Computed values

Compound	Symmetry	Case	Theory	Remark	Result	expt.
indium tantalum sulfide InTaS₂	No. 194	-	r2SCAN	-	volume 21.0 Å³/atom	-
Mg5Ir2Pt	P4/mmm	-	r2SCAN	-	energy of formation -0.46 eV/atom	-
ThMn2P2	I4/mmm	-	r2SCAN	-	energy of formation -0.95 eV/atom	-
magnesium cobalt nickel boride MgCo₂NiB₂	No. 180	-	r2SCAN	-	bulk modulus 219 GPa	-
SrSiO3	Cm	-	DD-r2SCANH with spin-orbit coupling	-	excess of the least direct gap over the band gap by DD-r2SCANH 0.03 eV	-
YCu₅O₈Cl	No. 71	-	r2SCAN	-	net moment 0.00 μB/atom	-
lithium manganese fluoride Li₂MnF₅	No. 2	-	r2SCAN+rVV10	-	net moment 0.50 μB/atom	-
Mg-Be compound MgBe₁₃	No. 226	-	r2SCAN+rVV10	-	net moment 0.00 μB/atom	-
magnesium hafnium oxide MgHfO₃	No. 148	-	HSE06	-	calculated least direct gap 6.79 eV; density 7.25 g/cm³; energy above competing phases 55 meV/atom	-
Pr4N2Se3	C2/c	-	r2SCAN	-	volume 24.8 Å³/atom	volume 24.10 Å³/atom (diffraction)
PuAsTe	No. 129	-	r2SCAN+rVV10	-	energy of formation -1.14 eV/atom	-
K-Pt-Pb compound K₂PtPb	No. 63	-	PBE	-	density 5.79 g/cm³; energy above competing phases 95 meV/atom; cohesive energy 2.65 eV/atom; states at Fermi level 0.81 per eV per atom	-
MnBr2	C2/m	-	r2SCAN+U+rVV10	-	energy of formation -1.23 eV/atom	MnBr2 (hexagonal, P-3m1): formation enthalpy -384.9 kJ/mol (298 K)
PbHgF8	P4/mbm	-	HSE06	-	calculated band gap 3.37 eV	-
scheelite-type SrZnF₄	-	compare: mixture	BEEF-vdW	-	formation energy in BEEF-vdW -3.276 eV per atom; spread of the formation energy over BEEF-vdW's ensemble 0.256 eV per atom; spread of the energy above the mixture of its competing phases 31 meV per atom; share of the ensemble in which it lies below the mixture of its competing phases 69 %	-
lithium manganese nitride Li₄MnN₂	No. 87	-	the learned potential PET-OMATPES, at its own relaxed structure and not DFT's	-	volume in a learned potential, at its own relaxed structure 9.99 Å³ per atom; formation energy in a learned potential, at its own relaxed structures -0.499 eV per atom; energy above rivals in a learned potential, at its own relaxed structures 99 meV per atom	-
rubidium tantalum telluride Rb₃TaTe₄	No. 217	-	r2SCAN	-	volume 43.6 Å³/atom	-
lanthanum gold iodide La₂AuI₂	No. 166	-	r2SCAN+D3	-	calculated band gap 0.00 eV	-
lithium magnesium arsenide LiMgAs	No. 216	-	PBE	-	net moment 0.00 μB/atom	-
chromium tin fluoride CrSnF₄	No. 140	-	r2SCAN+U	the magnetic order is undecided	net moment 0.67 μB/atom	-
Ba2YbTaO6	Fm-3m	-	r2SCAN	-	volume 14.8 Å³/atom	volume 14.77 Å³/atom (diffraction)
Mn2FeSi	F-43m	double counting: fixed, kelvin: 600	PBEsol+DMFT at 600 K with a fixed double counting, paramagnetic	-	paramagnet's gap by DMFT 0.0 eV; paramagnet's largest lasting local moment along one axis by DMFT 2.5 μB; largest instantaneous local moment along one axis by DMFT 2.90 μB	-
GdCmO3	P-3m1	-	HSE06	-	calculated least direct gap 4.85 eV	-
titanium tantalum carbide Ti₃TaC₄	No. 139	-	r2SCAN	-	density 7.44 g/cm³; energy above competing phases -3 meV/atom; cohesive energy 7.53 eV/atom; states at Fermi level 0.22 per eV per atom	-